{"compound": "Mn3NbTi3", "space_group": "P-6m2, #187", "system": "(10-11) face", "method": "DFT (r2SCAN)", "surface energy [J/m^2]": 2.11}
{"compound": "austinite (AsCaHO5Zn)", "method": "DD-RSH-CAM with spin-orbit coupling", "calculated energy by which the lowest direct gap exceeds the band gap with the DD-RSH-CAM functional [eV]": 0.00}
{"compound": "Mg2N3V", "space_group": "Cmc21, #36", "method": "DFT (r2SCAN)", "mass per unit volume [g/cm^3]": 3.27, "ΔE vs. competing phases [meV per atom]": -116, "cohesive energy (E_coh) [eV per atom]": 4.90}
{"compound": "AlO4W", "space_group": "C2/m, #12", "method": "r2SCAN+U", "average volume per atom [Å3/atom]": 9.9, "experiment": "volume = 9.78 Å³/atom (diffraction)"}
{"compound": "As2Ba2Ca", "space_group": "Ibam, #72", "method": "r2SCAN+rVV10", "K_0 [GPa]": 36}
{"compound": "Mg3V2O8", "space_group": "Cmce", "method": "DFT (r2SCAN)", "electronic dielectric permittivity ε_el (r2SCAN meta-GGA)": 3.56}
{"compound": "CSc", "space_group": "Pnma, #62", "method": "DFT (r2SCAN)", "total magnetic moment per atom [μB per atom]": 0.00}
{"compound": "Sr4Ag3Zn", "space_group": "Pmm2", "method": "DFT (r2SCAN)", "variation of reflectance R with polarisation at 555 nm [points]": 16}